Computed values

When Si5C3 (space group I-42m) (+1.5% uniaxial strain along [001]) is calculated with DFT (r2SCAN), the volume is 12.5 Å³ per atom. When CrFe2ZnN (space group P4/mmm) is calculated with DFT (PBEsol) (remark: without LO-TO splitting), the ω_max(Γ) is 617 cm⁻¹. When Si (space group Cmmm) is calculated with AM05, the mean density of states in a window of roughly ±0.4 eV centred on EF is 0.364 states/eV per atom. When LiCuGa2Se4 (space group I-42m) (+0.5% uniaxial strain along [100]) is calculated with PET-OMAD-S (machine-learned potential), the volume is 22.0 Å³ per atom. We ran LC-ωPBE on In6NP2As3 (space group P3m1) (-1% biaxial strain in the (0001) plane) and found that its computed smallest valence-to-conduction band gap at the same k-point is 3.833 eV, its strain energy is 2.489 meV/atom and its ⟨σ∥⟩ (tension positive) is -1.680 GPa. When CsRbK2OI2 (space group I4mm) is calculated with N12, the elastic stiffness constant C33 is 13.30 GPa, the elastic stiffness constant C44 is 1.31 GPa and the ν_VRH is 0.307. We ran PBEsol+DMFT on tetragonal SrCuO2 (+3.6% uniaxial strain along [110]) and found that its computed VBM–CBM gap is 0.00 eV. As measured, unstrained SrCuO2 (Cmcm) has a band gap of 1.42 eV (single crystal, 300 K, polarized absorption). When PbGe6Si (space group P3m1) is calculated with DFT (PBEsol), the K0 is 60 GPa.